At the DFT-PBEsol level, CaZrMn2Co2 in Imm2 ((001)-plane biaxial strain: +1%) shows a calculated band gap Eg of 0.00 eV. According to revTPSS, ordered Ga0.75Al0.25N in Pm ((001) plane strained biaxially by -3%, remaining dimensions unchanged) has a hole effective mass (harmonic mean over directions) of 0.530 m0. According to DFT-PBE, HfNiGe in F-43m has a lowest ω_opt(Γ) (< 0 if imaginary) of 190.7 1/cm. According to DFT-PBE, ordered TaSi0.5Ge0.5 in Pmmm has a distance from germanium to the furthest atom in its first coordination sphere of 2.626 Å. According to SevenNet-0 (machine-learned potential), IrPtSi2 in Pmn2_1 has a ΔEf of -0.72 eV/atom. According to SevenNet-0 (machine-learned potential), WZrSe4 in P3m1 (remark: doubtful: it includes the strain energy of another functional's geometry) has a ΔEf of -0.87 eV/atom. According to DFT (LDA), CdI2-type rhodium ditelluride has a density of electronic states g(E) within roughly 0.2 eV on either side of the Fermi level of 0.543 states/eV per atom and a Fermi velocity averaged over the Fermi surface of 6.501 10⁵ m/s. At the DFT-PBEsol level, antiperovskite Mn3PdN (remark: not the ground state; doubtful) shows a Debye characteristic temperature from elastic data of 362.8 K. According to MACE-MPA-0 (machine-learned potential), Na2LiNbO4 in P-6m2 (remark: without LO-TO splitting) has an ω_max(Γ) of 799 1/cm. According to MACE-MPA-0+D3(BJ) (machine-learned potential), ordered CuIn0.5Al0.5O2 in P-3m1 has a lowest ω_opt(Γ) (< 0 if imaginary) of 44.01 1/cm. According to DFT-PBE, ilmenite zinc tin trioxide has an a-axis length of 5.378 Å, a cell parameter along the c axis of 14.29 Å, a ρ_calc of 6.458 g/cm3 and a mean NN distance of 2.058 Å. When it is measured, a = 5.284, c = 14.091 Å (powder, X-ray diffraction). According to r2SCAN+D3(BJ), ordered W0.5Mo0.5S2 in P-3m1 has a calculated band gap Eg of 0.96 eV. Experiment gives W0.5Mo0.5S2 (alloy, P63/mmc) a band gap of 1.4 eV (photoluminescence at ambient conditions). At the DFT-PBE level, KCo2Hg9 in P6/mmm (+2% strain along the [1-100] axis, no transverse cell relaxation) shows a magnetic moment of 0.20 Bohr magnetons per atom. According to DFT (LDA), a 2D slab of LuSBr has an electron affinity of 4.19 eV. According to rVV10, GST-124 (GeSb2Te4) in R3m has a ΔEf of -0.11 eV/atom. Experimentally, GeSb2Te4 (phase not stated) has a formation enthalpy of -92 kJ/mol. According to rVV10, cubic trilithium bismuthide has a modulus of rigidity (Hill average) of 20.66 GPa, a VRH-averaged elastic modulus E of 49.91 GPa, an elastic stiffness constant C11 of 38.53 GPa, an elastic stiffness constant C12 of 23.45 GPa and an elastic stiffness constant C44 of 39.43 GPa.